[DFT (PBE)] beryllium fluoride in I-4m2: volume = 19.0 A^3/atom [measured: BeF2 (P6222): volume = 12.43 Å³/atom (diffraction)]
[r2SCAN+rVV10] Be2Cl3F in P-31m: volume = 19.2 A^3/atom
[r2SCAN meta-GGA] LiMnPtSi in F-43m: volume = 13.5 A^3/atom
[HSE06 hybrid DFT] Ba2MgMoO6 in Fm-3m: volume = 13.2 A^3/atom
[r2SCAN+rVV10] CoPRu in Pnma: volume = 12.5 A^3/atom
[r2SCAN meta-GGA] Mn4Si in Cmcm: volume = 12.2 A^3/atom
[r2SCAN meta-GGA] ClF4KSr2 in P4mm: volume = 20.2 A^3/atom
[r2SCAN+rVV10] F3HgTl in Pnma, spin-paired calculation: volume = 17.5 A^3/atom